Computed values

Formula & Symmetry & Case & Method & Remark & Result & experiment \\
\hline
HfNbV$_{2}$O$_{8}$ & P2/m, No. 10 & +1.5% equibiaxial strain in (001) & CHGNet 0.3.0 (machine-learned potential) & - & strain energy 3.100 meV per atom; mean biaxial stress (tension positive) 2.888 GPa & - \\
Ni$_5$MnIrFe$_7$ & P4mm & - & MACE-MPA-0 (machine-learned potential) & - & mean atomic volume 11.7 Å³/atom & - \\
ordered AlP$_{0.25}$As$_{0.75}$ & Amm2 & cell parameters taken from Ga$_4$PAs$_3$ & PBEsol+SOC & - & electron effective mass 0.30 m0 & - \\
WMoTe4 & P21/m & - & PBEsol & - & mean density of states in a window of roughly ±0.4 eV centred on E$_F$ 0.337 states/eV per atom & - \\
RuCoGeSi & P4mm & - & rev-vdW-DF2 & - & mean atomic volume 13.0 Å³/atom & - \\
ordered Mg$_{0.5}$Zn$_{0.5}$ & P$\bar{6}$m2 & (0001)-plane biaxial strain: +1.5% & LDA & - & unit-cell edge length a 3.043 angstrom; c-axis lattice parameter 4.341 angstrom; calculated density 4.280 g/cm³; average nearest-neighbor distance 2.792 angstrom; shortest center-to-vertex distance in the Zn coordination polyhedron 2.792 angstrom; distance from zinc to the furthest atom in its first coordination sphere 3.043 angstrom & - \\
ZrGe$_2$SiO$_8$ & Pmmm & - & PBE & - & m$_h$* (harmonic average over directions) 1.929 m0 & - \\
vanadium pentoxide (V$_2$O$_5$) & I4/mmm & at a pressure of 16 GPa & SevenNet-0 (machine-learned potential) & - & mean atomic volume 14.1 Å³/atom & V2O5 (Pmmn) at ambient pressure: volume = 12.80 Å³/atom (292 K, diffraction) \\
Co3Nb4O13 & R3m & - & r2SCAN & - & maximum spin magnetic moment on a single atom 2.620 Bohr magnetons & - \\
NaZnHBr2 & Pmmm & on the lattice of NaZnHCl2 & HSE06@PBE & - & computed E$_g$^dir 3.413 eV & - \\
SnAgCe & P6$_3$mc & - & SevenNet-l3i5 (machine-learned potential) & - & enthalpy of formation -0.49 eV atom⁻¹ & - \\
CdSb$_2$ & Pna2$_1$ & - & vdW-DF-C09 & without LO-TO splitting & highest optical phonon frequency at Γ 197 cm^-1 & - \\
Ga$_5$P$_2$As$_2$Sb & I$\bar{4}$m2 & - & PBE & - & mean atomic volume 23.7 Å³/atom & - \\
Ni$_2$CoFe$_3$ & P4/mmm & - & PBEsol & doubtful: it includes the strain energy of another functional's geometry & enthalpy of formation 0.00 eV atom⁻¹ & - \\
In$_5$CuSe$_8$ & P$\bar{4}$2m & (001)-plane biaxial strain: +2% & PBEsol & doubtful: the gap is so narrow that the bands may be crossed or inverted & computed electronic band gap 0.12 eV & In5CuSe8 (P-42m): band gap = 1.32 eV (film) \\
Ga4AlPAs4 & I-4m2 & - & PBEsol & - & m$_h$* (harmonic average over directions) 0.133 m0 & - \\